{"compound": "CuCoFe2", "space_group": "P2/m", "system": "+2.4% (001) biaxial strain", "method": "DFT-PBE", "lattice constant a [Å]": 4.525, "lattice constant b [Å]": 2.584, "lattice constant c [Å]": 4.378, "density [g/cm³]": 8.112, "mean distance to the nearest neighbour [Å]": 2.536, "shortest distance from Fe to its first shell of neighbours [Å]": 2.536}
{"compound": "ScIn4BAs5N", "space_group": "P3m1", "method": "DFT-PBEsol", "computed band gap [eV]": 0.00}
{"compound": "InCuLiS3", "space_group": "Imm2", "system": "at 4.5 GPa", "method": "DFT-PBEsol", "computed band gap [eV]": 0.00}
{"compound": "CoY2SrO5", "space_group": "Immm", "method": "PET-OMat-S (machine-learned potential)", "bulk modulus [GPa]": 111}
{"compound": "GaIn2Te2S2", "space_group": "Pm", "system": "+3% [100] uniaxial strain", "method": "PBE+D3(BJ)", "longest distance from Ga to its first shell of neighbours [Å]": 3.130, "mean transverse strain [%]": -0.768}
{"compound": "InGaSb2", "space_group": "P3m1", "method": "PBEsol+D3(BJ)", "remark": "without LO-TO splitting", "highest zone-center phonon [cm⁻¹]": 218}
{"compound": "La7Ni3", "space_group": "P63mc", "system": "+2% biaxial strain in the (10-10) plane", "method": "DFT (r2SCAN)", "density of states within about 0.4 eV of the Fermi level [states/eV per atom]": 1.027}
{"compound": "alpha-quartz SiO2", "space_group": "P3121", "system": "-1.2% biaxial strain in the (0001) plane", "measured": "unstrained SiO2 (quartz, P3121): band gap = 9.0 eV (approximate)", "method": "HSE06@PBE", "computed band gap [eV]": 7.74}
{"compound": "anatase titanium(IV) oxide", "space_group": "I41/amd", "measured": "formation enthalpy = -223 kcal/mol, or -3.22 eV/atom (anatase)", "method": "revTPSS", "remark": "doubtful: it includes the strain energy of another functional's geometry", "formation energy [eV per atom]": -3.00}
{"compound": "TaScBa2O6", "space_group": "P4/mmm", "method": "DFT-PBE", "lowest optical phonon at the zone centre (negative if imaginary) [cm⁻¹]": -107.2}
{"compound": "SbBN2", "space_group": "Amm2", "system": "lattice parameters set to AlBN2 values", "method": "rev-vdW-DF2", "mean distance to the nearest neighbour [Å]": 1.505, "mean distance from the Sb site to its 3 nearest neighbours [Å]": 1.920}
{"compound": "Al2SrTe4", "space_group": "I422", "method": "rev-vdW-DF2", "lowest optical phonon at the zone centre (negative if imaginary) [cm⁻¹]": 32.96}
{"compound": "MoSSe", "space_group": "P-3m1", "method": "PBE0", "computed smallest direct gap [eV]": 2.892}
{"compound": "ordered W0.5Mo0.5Al5", "space_group": "P312", "system": "under biaxial strain of +2% in the (0001) plane, other dimensions fixed", "method": "DFT-PBE", "density of states within about 0.4 eV of the Fermi level [states/eV per atom]": 0.199, "energy relative to the unstrained cell [meV/atom]": 10.53, "mean in-plane stress, positive in tension [GPa]": 5.332}
{"compound": "Ni6B2Sn5", "space_group": "P-62m", "method": "DFT-PBE", "magnetic moment [μB per atom]": 0.00}
{"compound": "W2MoN3", "space_group": "Immm", "method": "DFT-PBEsol", "density of states within about 0.2 eV of the Fermi level [states/eV per atom]": 0.607}
{"compound": "Cu5AgNiPt", "space_group": "Pmm2", "system": "-0.75% [001] uniaxial strain", "method": "DFT-PBEsol", "density of states within about 0.2 eV of the Fermi level [states/eV per atom]": 0.481, "energy relative to the unstrained cell [meV/atom]": 0.219, "uniaxial stress, positive in tension [GPa]": -0.614}
{"compound": "ordered In0.2Al0.8Sb", "space_group": "R3m", "method": "DFT (r2SCAN)", "lattice constant a [Å]": 4.424, "lattice constant c [Å]": 54.19, "density [g/cm³]": 4.509, "mean distance to the nearest neighbour [Å]": 2.687}
{"compound": "Sn4AuGd2", "space_group": "P-4m2", "system": "+2.4% [100] uniaxial strain", "method": "DFT-PBEsol", "volume [Å³ per atom]": 25.6}
{"compound": "rhombohedral moly disulfide", "system": "+0.8% [11-20] uniaxial strain", "measured": "unstrained MoS2 (2H, P63/mmc): hole mass = 0.8 m_e (in the basal plane, 20 K, ARPES)", "method": "DFT (LDA)", "hole mass (harmonic mean over directions) [m_e]": 0.621, "energy relative to the unstrained cell [meV/atom]": 0.765, "uniaxial stress, positive in tension [GPa]": 1.797}
{"compound": "Ga2InAs3", "space_group": "R3", "method": "DFT-PBEsol", "lattice constant a [Å]": 7.087, "lattice constant c [Å]": 20.25, "density [g/cm³]": 5.420, "mean distance to the nearest neighbour [Å]": 2.479}
{"compound": "simple cubic elemental antimony", "measured": "volume = 31.55 Å³/atom (diffraction)", "method": "SevenNet-l3i5 (machine-learned potential)", "volume [Å³ per atom]": 30.0}
{"compound": "NiPt3Ge2Si2", "space_group": "Pm", "method": "DFT-PBEsol", "remark": "doubtful: it includes the strain energy of another functional's geometry", "formation energy [eV per atom]": -0.56}
{"compound": "VLi3Te3S", "space_group": "R3m", "method": "DFT-PBE", "hole mass (harmonic mean over directions) [m_e]": 0.971, "shear modulus (Hill average) [GPa]": 3.69, "Young's modulus (Hill average) [GPa]": 9.64, "elastic constant C11 [GPa]": 11.93, "elastic constant C12 [GPa]": 4.40}
{"compound": "alpha-ditantalum carbide", "space_group": "P-3m1", "system": "-2.4% (0001) biaxial strain", "method": "DFT-PBEsol", "strain normal to the (0001) plane [%]": 1.440}
{"compound": "W3Ta3C2N", "space_group": "P3", "method": "DFT (r2SCAN)", "density of states within about 0.2 eV of the Fermi level [states/eV per atom]": 0.376}
{"compound": "Ga3AsBi2", "space_group": "Imm2", "method": "DFT-PBE", "computed band gap [eV]": 0.00}
{"compound": "In2CuAu", "space_group": "P-3m1", "method": "revPBE+D3(BJ)", "volume [Å³ per atom]": 20.0}
{"compound": "rhombohedral rubidium germanium triiodide", "measured": "RbGeI3 (Pm-3m): volume = 43.07 Å³/atom (diffraction)", "method": "rSCAN", "volume [Å³ per atom]": 41.0}
{"compound": "Sn2PbBaO6", "space_group": "Amm2", "system": "+1% (001) biaxial strain", "method": "PBE+D3(BJ)", "electron effective mass [electron masses]": 0.23}
{"compound": "Fe (elemental iron)", "space_group": "Fm-3m", "measured": "Fe (Im-3m): shear modulus = 81.6 GPa (293 K, soft), Young's modulus = 210 GPa (99% Fe)", "method": "DFT (r2SCAN)", "remark": "doubtful", "density of states within about 0.2 eV of the Fermi level [states/eV per atom]": 1.594, "mean Fermi velocity [10⁵ m/s]": 3.793, "shear modulus (Hill average) [GPa]": 184.3, "Young's modulus (Hill average) [GPa]": 462.7, "elastic constant C11 [GPa]": 455.7, "elastic constant C12 [GPa]": 245.3}
{"compound": "β-trisilicon tetranitride", "system": "P63/m symmetry prior to optimization", "method": "MACE-MPA-0+D3(BJ) (machine-learned potential)", "energy relative to the P31c structure [meV/atom]": -8.99}